Simulation summary

When HgZn2SSe2 in Imm2 is calculated with GW (G0W0 from r2SCAN), the calculated VBM–CBM gap is 1.3 eV.
We ran DFT (PBEsol) on PtNi3 in R-3m and found that its calculated VBM–CBM gap is 0.0 eV.
When MgZn5Te6 in P3m1 (-0.8% biaxial strain in the (10-10) plane) is calculated with hybrid DFT (HSE06), the calculated VBM–CBM gap is 2.3 eV.
We ran hybrid DFT (HSE06) on Ti2Ir in I4/mcm and found that its calculated VBM–CBM gap is 0.0 eV.
When K2WOCl5 in I4mm is calculated with v2-sregTM, the calculated VBM–CBM gap is 0.0 eV.
We ran hybrid DFT (HSE06) on TaZrMo2P4 in Amm2 and found that its calculated VBM–CBM gap is 0.0 eV.
We ran DFT (LDA) on GeC in P63mc (on the lattice of SiC) and found that its calculated VBM–CBM gap is 2.3 eV.
We ran HSE12 on PdAuIn2 in P-3m1 (+1.5% (0001) biaxial strain) and found that its calculated VBM–CBM gap is 0.0 eV.
We ran hybrid DFT (HSE06) on BaSrCl4 in R-3m and found that its calculated VBM–CBM gap is 6.6 eV.
We ran SCAN on CuCdAlTe3 in Cm and found that its calculated VBM–CBM gap is 0.8 eV.
When LiGaSeS in I212121 (+0.75% (001) biaxial strain) is calculated with hybrid DFT (HSE06), the calculated VBM–CBM gap is 3.6 eV.
When AgNO3 in R3c is calculated with HSE12s, the calculated VBM–CBM gap is 3.6 eV.
When Ti4Fe in I4/m (at 12 GPa) is calculated with DFT (PBEsol), the calculated VBM–CBM gap is 0.0 eV.
When BaGeAs2O8 in C2/m is calculated with DD-r2SCANH, the calculated VBM–CBM gap is 7.0 eV.
When Cd2MgHg2ZnS6 in Cm (-3% biaxial strain in the (001) plane) is calculated with hybrid DFT (HSE06), the calculated VBM–CBM gap is 1.8 eV.
We ran hybrid DFT (HSE06) on BeZn3Se2Te2 in Pmm2 (at 4.5 GPa) and found that its calculated VBM–CBM gap is 2.6 eV.
We ran GW (G0W0 from PBEsol) on Na2YGaS4 in I-4 and found that its calculated VBM–CBM gap is 4.6 eV.
When K4H2ClBr in P2/m (at 6 GPa) is calculated with LAK, the calculated VBM–CBM gap is 4.8 eV.
In the lab, AlGa3N4 (alloy, P63mc) shows a band gap of 3.95 eV (film, 106 nm, 300 K, spectroscopic ellipsometry). We ran PBE0 on AlGa3N4 in P-43m and found that its calculated VBM–CBM gap is 4.3 eV.
When Ti2VRh in P4/mmm is calculated with hybrid DFT (HSE06), the calculated VBM–CBM gap is 0.0 eV.
In the lab, unstrained Cu2ZnSiTe4 (tetragonal, I-42m) shows a band gap of 1.47 eV. When stannite Cu2ZnSiTe4 (uniaxial strain ∥ [110]: +1.5%) is calculated with hybrid DFT (HSE06), the calculated VBM–CBM gap is 1.0 eV.
We ran DD-r2SCANH on K2LiScI2Br4 in I4/m and found that its calculated VBM–CBM gap is 5.4 eV.
Measurements on unstrained CdAs2 (I4122) find a band gap of 1.0 eV (298 K). When CdAs2 in I4122 (uniaxial strain ∥ [110]: -0.75%) is calculated with hybrid DFT (HSE06), the calculated VBM–CBM gap is 0.9 eV.
When AgInTe2O8 in C2/m is calculated with hybrid DFT (HSE06), the calculated VBM–CBM gap is 2.0 eV.
When OsGa3 in P42/mnm (+1.2% (001) biaxial strain) is calculated with hybrid DFT (HSE06), the calculated VBM–CBM gap is 1.2 eV.
We ran hybrid DFT (HSE06) on Mg2La2Ag3AuAl2 in C2 and found that its calculated VBM–CBM gap is 0.0 eV.
Measurements on unstrained ZnGeP2 (I-42d) find a band gap of 2.05 eV (experimental pseudodirect gap quoted from Landolt-Börnstein). We ran HSEsol+SOC on chalcopyrite-type ZnGeP2 (+1% (110) biaxial strain) and found that its calculated VBM–CBM gap is 1.8 eV.
Experiment gives Ca3GeO (Imma) a band gap of 0.8 eV (powder, diffuse reflectance). We ran r2SCANh on cubic antiperovskite Ca3GeO in Pm-3m and found that its calculated VBM–CBM gap is 0.6 eV.
When Ba2Cu3P in Pmm2 is calculated with MS0, the calculated VBM–CBM gap is 0.0 eV.
We ran DD-r2SCANH on InAl2Te3 in C2/m and found that its calculated VBM–CBM gap is 2.2 eV.
As measured, ZnGeAs2 (I-42d) has a band gap of 1.15 eV. When ZnGeAs2 in Pna21 is calculated with AM05, the calculated VBM–CBM gap is 0.2 eV.
When Cs2Y2S3Te in P3m1 (-4.5% (0001) biaxial strain) is calculated with rev-vdW-DF2, the calculated VBM–CBM gap is 0.3 eV.